First-principles data

ordered Mg₀.₆Zn₀.₄O (space group C2/m) was studied in r2SCAN, where its minimum atomic pair distance r_min equals 2.097 Å.
InN₃ScY (space group Pmmm) was studied in LDA (remark: doubtful), where its hole conductivity effective mass (directional harmonic mean) equals 0.447 mₑ.
Within r²SCAN+D3(BJ), Ga3PAsSb (space group Cm) is found to have a hole conductivity effective mass (directional harmonic mean) of 0.094 mₑ.
A 2D sheet of Se₂Ta (space group P6₃/mmc) (4 layers) was studied in PBE+D3(BJ), where its work function Φ equals 5.4 eV. In experiments on Se2Ta (P63/mmc), the work function is 5.5 eV (film, 4 layers, in-situ ultraviolet photoemission).
Within PBEsol, the (11-20) surface of NiPt (space group P-6m2) (6.7 Å film) is found to have a work function Φ of 5.0 eV.
The (001) surface of Co₂PtSi₆ (space group Immm) (17.1 Å film) was studied in PBE, where its work function Φ equals 4.9 eV.
Lu₂S₃ (space group R-3c) was studied in PBEsol, where its volume per atom equals 23 Å³/atom.
Within HSE03, BiSe₂Tl (space group R-3m) is found to have a calculated Eg of 0.5 eV.